Calculated properties

La2Pt2Bi (P4/mbm)
functional: r2SCAN meta-GGA
atomic volume: 26 Å3/atom

Eu3HF5 (Imm2)
functional: r2SCAN meta-GGA
atomic volume: 16 Å3/atom

Mg6Ni7Al16 (Fm-3m)
functional: r2SCAN meta-GGA
atomic volume: 15 Å3/atom

Rb₂MnCl₆ (Fm-3m, #225)
functional: r2SCAN+U
atomic volume: 27 Å3/atom
measured: volume = 26.45 Å³/atom (diffraction)

CrRuO₄ (P2₁/m, #11)
functional: r2SCAN+U
atomic volume: 11 Å3/atom

VPt₂Zn (I4/mmm, #139)
functional: r2SCAN meta-GGA
atomic volume: 14 Å3/atom

RbBe₂AlF₈ (P-3, #147)
functional: r2SCAN0
atomic volume: 13 Å3/atom

K₃Ca₂Cm₃S₈ (R-3m, #166)
functional: r2SCAN meta-GGA
atomic volume: 26 Å3/atom

CuMg₂GaS₄ (I-4, #82)
functional: r2SCAN+rVV10
atomic volume: 20 Å3/atom

Fe₂PoO₅ (P4/mmm, #123)
functional: r2SCAN+U
atomic volume: 14 Å3/atom

holmium oxybromide (P4/nmm, #129)
functional: r2SCAN+rVV10
atomic volume: 20 Å3/atom

Li₂MnO₂ (P4₂/nmc, #137)
functional: r2SCAN meta-GGA
atomic volume: 10 Å3/atom
measured: Li2MnO2 (P-3m1): volume = 9.38 Å³/atom (diffraction)

LaSbTeO₆ (P6₃22, #182)
functional: r2SCAN meta-GGA
atomic volume: 15 Å3/atom

Zr₅SiSb₃ (P6₃/mcm, #193)
functional: r2SCAN+rVV10
atomic volume: 21 Å3/atom

CsAgNiF₆ (Imma, #74)
functional: r2SCAN+U
atomic volume: 16 Å3/atom

Mg4Mn5(AsO4)6 (P21/c)
functional: r2SCAN meta-GGA
atomic volume: 13 Å3/atom

La₃CrSbN₃ (P6₃/m, #176)
functional: r2SCAN+rVV10
atomic volume: 21 Å3/atom

YIrB (Pnma)
functional: r2SCAN meta-GGA
atomic volume: 17 Å3/atom

IrOF₄ (C2/c, #15)
functional: HSE06+D3
atomic volume: 14 Å3/atom

iron(III) iodate (P6₃, #173)
functional: r2SCAN meta-GGA
atomic volume: 15 Å3/atom

Ra₂BiO₄ (Cmmm, #65)
functional: r2SCAN meta-GGA
atomic volume: 19 Å3/atom

MnPdHg₈ (I4mm, #107)
functional: r2SCAN meta-GGA
atomic volume: 24 Å3/atom

silver cadmium iodide (R3m, #160), ISPIN = 1
functional: r2SCAN+rVV10
atomic volume: 35 Å3/atom

K₂LiCoH₆ (P-3m1, #164)
functional: DFT (PBE)
atomic volume: 13 Å3/atom